* copper ditelluride (P-3m1, trigonal): r²SCAN+rVV10 volumetric mass density 7.59 g/cm^3, decomposition energy (negative if stable) 31 meV atom⁻¹, cohesive energy (E_coh) 3.06 eV atom⁻¹, total DOS at the Fermi energy 0.50 per eV per atom
* Ni₃CoSi₈ (C2/m, monoclinic): r2SCAN meta-GGA formation enthalpy -0.40 eV atom⁻¹
* AlSi8As (R3m): r²SCAN+rVV10 decomposition energy (negative if stable) 46 meV atom⁻¹
* PrCsS₂ (R-3m, rhombohedral): r²SCAN+rVV10 volume per atom 31.4 Å3/atom
* ScAu3 (I4/mmm), (213) surface: r2SCAN meta-GGA surface energy γ 1.20 J/m2
* Zn₂GeSiN₄ (I-4, tetragonal), temperature: 300, carriers: electrons, doping: 19: r2SCAN meta-GGA second-best-axis μn at room temperature computed with AMSET 628 cm²/(V s), POP share of the total electron scattering rate at room temperature (pure crystal) 86 %, intrinsic electron–polar-phonon scattering rate at room temperature 8.7 per ps, AMSET-calculated mobility at room temperature for an electron concentration of 10¹⁹ cm⁻³ 202 cm²/(V s), AMSET n-type conductivity at room temperature for n = 10¹⁹ cm⁻³ 323 S/cm, AMSET power factor at room temperature and optimal electron doping along the most favourable axis 5.4 μW/(cm K²)
* BiTlNaK (F-43m, cubic): r²SCAN+rVV10 magnetic moment 0.00 μ_B/atom
* zircon-type hafnium orthosilicate, temperature: 300: Boltzmann equation in r²SCAN r2SCAN BTE lattice thermal conductivity at room temperature, averaged over x, y and z 20.30 W m⁻¹ K⁻¹, worst-direction phonon thermal conductivity kph at room temperature (Boltzmann transport, r2SCAN) 19.32 W m⁻¹ K⁻¹, max-to-min anisotropy ratio of the phonon thermal conductivity at room temperature from r²SCAN BTE calculations 1.15, ⟨Γ/ω⟩ (phonon BTE, r2SCAN, 300 K) 1.00 %, proportion of κL due to wave-like phonon tunnelling at room temperature (Boltzmann equation, r2SCAN) 1.60 % [experiment: thermal conductivity 13.3 W/(m K) (polycrystal, 97.6% dense, 303 K, laser flash and hot disk)]
* ZrZnN₂ (Pna2₁, orthorhombic): r2SCAN meta-GGA B0 143 GPa
* ZrNb7 (Im-3m): r²SCAN, harmonic r2SCAN frequency of the lowest optical mode at Γ (negative values denote imaginary frequencies) 107 cm⁻¹, r2SCAN wavenumber of the highest optical mode at Γ excluding the non-analytical term 211 cm⁻¹, softest cell-doubling zone-boundary phonon in r2SCAN (imaginary frequencies given as negative) 58 cm⁻¹, largest-magnitude imaginary frequency in the r2SCAN phonon spectrum (shown as negative, 0 if none) 0 cm⁻¹, ω_max (r2SCAN) 211 cm⁻¹, phonon DOS centroid (r2SCAN) 128 cm⁻¹
* Cu₃TaMg₂As₄ (P-42m, tetragonal): HSEsol (remark: without LO-TO splitting) ω_max(Γ) 288 cm⁻¹
* NiPb₈Si₆O₂₁ (R-3c, rhombohedral): r2SCAN meta-GGA (remark: the magnetic order is undecided) largest site-resolved magnetic moment 1.70 Bohr magnetons, spontaneous magnetization 0.00 T, energy gain of the FM state over the most stable alternative spin configuration 0.0 meV per magnetic atom